We ran SevenNet-l3i5 (machine-learned potential) on BaSrTi2Se6 (P4/mmm) and found that its atomic volume is 25.9 Å3/atom.
We ran DFT (LDA) on ordered Ge0.5Si0.5O2 (Cmmm, #65) and found that its atomic volume is 8.5 Å3/atom.
When AsGa3Sb2 (I-4m2, #119) (uniaxially strained by -1.2% along [001]) is calculated with DFT-PBEsol, the atomic volume is 26.4 Å3/atom.
Measurements on unstrained AuIn2 (Fm-3m) find a volume of 22.91 Å³/atom (diffraction). When AuIn2 (Fm-3m) (-0.5% biaxial strain in the (001) plane) is calculated with DFT-PBEsol, the atomic volume is 23.0 Å3/atom.
We ran DFT-PBE on ordered MnSe0.25Te0.75 (P-6m2, #187) and found that its atomic volume is 22.4 Å3/atom.
When L12 Au3Ag (Pm-3m) is calculated with DFT (LDA), the atomic volume is 16.6 Å3/atom.
When ScY2Zn8In (Pmm2) is calculated with DFT-PBE, the atomic volume is 19.1 Å3/atom.
We ran DFT-PBEsol on sodium iron arsenide (NaFeAs) (P4/nmm, #129) (-1.2% isotropic strain within the (001) plane) and found that its atomic volume is 16.9 Å3/atom.
When Ge3SiSn2 (P3m1, #156) (+0.75% isotropic strain within the (0001) plane) is calculated with DFT-r2SCAN, the atomic volume is 26.6 Å3/atom.
Experimentally, HgTe (F-43m) has a volume of 33.70 Å³/atom (diffraction). We ran PET-MAD-S 1.6 (machine-learned potential) on cinnabar mercury telluride and found that its atomic volume is 33.3 Å3/atom.
When HfN3TiZr (P3m1, #156) (+1.6% isotropic strain within the (0001) plane) is calculated with DFT-PBEsol, the atomic volume is 11.1 Å3/atom.
We ran PBE+D3 on Hg2Zn2S3Se (Pm) and found that its atomic volume is 23.4 Å3/atom.
We ran DFT-PBEsol on GaInNSb (P3m1, #156) (pressurized to 1.5 GPa) and found that its atomic volume is 21.0 Å3/atom.
We ran PET-OMAD-S (machine-learned potential) on Cl3K5Te (P-62m, #189) and found that its atomic volume is 45.5 Å3/atom.
We ran DFT-PBEsol on Ge2Hf5Si6W3 (Pmm2, #25) (uniaxially strained by +1.2% along [010]) and found that its atomic volume is 16.5 Å3/atom.
We ran PBE+D3(BJ) on Mg2Cd2Se3Te (Cm) and found that its atomic volume is 28.6 Å3/atom.
When unstrained Ni (Fm-3m) is measured, the volume is 10.94 Å³/atom (293 K, diffraction). We ran DFT-PBEsol on hcp nickel (P6_3/mmc, #194) (-1.5% isotropic strain within the (0001) plane) and found that its atomic volume is 10.2 Å3/atom.
We ran DFT-PBEsol on ordered MgSe0.75S0.25 (P-43m, #215) and found that its atomic volume is 25.2 Å3/atom.
When BrNNi2 (P3m1, #156) is calculated with DFT-PBE, the atomic volume is 14.6 Å3/atom.
When CoFe (Pm-3m) at ambient pressure is measured, the volume is 11.66 Å³/atom (diffraction). We ran rSCAN on B2 CoFe (Pm-3m, #221) (pressurized to 3 GPa) and found that its atomic volume is 11.2 Å3/atom.
We ran PET-OMat-S (machine-learned potential) on AlAs2In6P5 (R3m, #160) and found that its atomic volume is 26.5 Å3/atom.
When Al4CaPbSe8 (P422, #89) is calculated with PET-MAD-S 1.6 (machine-learned potential), the atomic volume is 25.9 Å3/atom.
When ordered Mg0.375Zn0.625O (Cm, #8) (uniaxially strained by -0.5% along [100]) is calculated with PET-OMat-S+D3(BJ) (machine-learned potential), the atomic volume is 12.0 Å3/atom.
When Ag2CoCu (Ama2, #40) (uniaxially strained by +2% along [010]) is calculated with DFT-PBEsol, the atomic volume is 14.0 Å3/atom.